Calculated properties

Task: estimate the MACE-MPA-0 (machine-learned potential) result for SrP3 (C2/m).
Answer: volume 22.4 Å³ per atom

Task: estimate the DFT-PBEsol result for a Cd_Ag center in AgIBr₂ (C2/m) (1 in 8).
Answer: substitution energy -0.68 eV

Task: estimate the DFT-HSE06 result for a Co_Fe center in Hf₂Fe₂Zn (P4/mbm) (1 in 12).
Answer: density of states within about 0.4 eV of the Fermi level 0.503 states/eV per atom, spin polarisation near the Fermi level 10.56 % and largest spin moment on one atom 2.502 μB

Q: What does DFT-r2SCAN give for MnNi₄Si₅Ge (Cm)?
A: The mean distance from Ge to its 4 nearest neighbours is 2.400 Å and the mean distance from Si to its 4 nearest neighbours is 2.301 Å.

Task: estimate the DFT-r2SCAN result for a Li_Pd center (site 3 of 6) in CoPd (P3m1) (16.7% Li).
Answer: density of states within about 0.4 eV of the Fermi level 0.832 states/eV per atom, spin polarisation near the Fermi level -63.87 %, net spin moment of the cell 12.82 μB and largest spin moment on one atom 2.093 μB

Q: What does DFT-r2SCAN give for the (100) surface of SrPd₂Bi (Pna2₁) (11.6 Å film)?
A: The mean distance to the nearest neighbour is 2.817 Å, the distance between the film's outermost nuclei is 10.71 Å and the shortest distance between two atoms is 2.677 Å.

Task: estimate the DFT-PBEsol result for TiAl3-type VPt₃.
Answer: net magnetic moment 0.12 μB per atom
As measured, VPt3 (I4/mmm) has a saturation moment per atom of 0.025 μB (4.2 K, high-field magnetization to 150 kOe).

Task: estimate the DFT-HSE06 result for V substituting for Nb in Nb6RhAu (Pm-3) (1 in 24).
Answer: density of states within about 0.4 eV of the Fermi level 0.750 states/eV per atom

Task: estimate the HISS result for a Sn_Ga center in Ba₃Ga₂Si₄ (C2/m) (1 in 6).
Answer: density of states within about 0.4 eV of the Fermi level 0.347 states/eV per atom

Task: estimate the DFT-r2SCAN result for NbMnRuIr (F4̄3m).
Answer: formation energy -0.48 eV per atom

Q: What does DFT-HSE06 give for ordered MgS₀.₅Se₀.₅ (Pmn2₁)?
A: The computed band gap is 3.74 eV.

Task: estimate the DFT-PBEsol result for a neutral La vacancy (site 2 of 2) in SrLaO (P-1) (36-atom cell).
Answer: density of states within about 0.4 eV of the Fermi level 0.926 states/eV per atom

Q: What does DFT (LDA) give for LaYRu₄ (F4̄3m)?
A: The density of states within about 0.4 eV of the Fermi level is 1.388 states/eV per atom.

Q: What does PBEsol+D3 give for the (100) surface of Hg2SeTe (Pmn21) (13.4 Å film)?
A: The electron affinity is 4.65 eV.

Q: What does DFT-r2SCAN give for a neutral Co-on-Al antisite in FeCoAl2 (P4/mmm) (under +2.25% of biaxial strain in the (001) plane, 32-atom cell, from the pure elements) (remark: doubtful: it includes the strain energy of another functional's geometry)?
A: The formation energy is 0.91 eV.

Task: estimate the DFT-HSE06 result for the (110) surface of BeCdO₂ (I4̄2d) (8.2 Å film).
Answer: mean distance to the nearest neighbour 1.733 Å, distance between the film's outermost nuclei 7.029 Å and shortest distance between two atoms 1.530 Å

Q: What does EAM (force field) give for the (110) surface of PdCu2Al (F-43m) (6.3 Å film)?
A: The surface energy is 1.41 J/m².

Q: What does DFT-r2SCAN give for RbNa2H3 (Immm)?
A: The formation energy is -0.27 eV per atom.

Q: What does DFT-PBEsol give for the (010) surface of Au₃O₄ (P2₁/c) (13.6 Å film)?
A: The computed band gap is 0.00 eV.

Q: What does DFT-PBEsol give for an As_S center (next to 2 Au) in LaAuS₂ (Pc) (1 in 16)?
A: The net spin moment of the cell is 1 μB.

Task: estimate the DFT-HSE06 result for the (110) surface of Ti2WAl (Fm-3m) (4.5 Å film).
Answer: computed band gap 0.00 eV

Task: estimate the DFT-PBEsol result for the (101) surface of ordered Ba₀.₅Ca₀.₅ (P4/nmm) (8.3 Å film).
Answer: surface energy 0.47 J/m²

Q: What does rev-vdW-DF2 give for the (010) surface of Sr₂YSbO₆ (P2₁/c) (8.8 Å film)?
A: The electron affinity is 3.66 eV.

Q: What does DFT-PBEsol give for a Sb_Sc center in scandium monotelluride (P6₃/mmc) (1 in 16)?
A: The density of states within about 0.4 eV of the Fermi level is 0.651 states/eV per atom.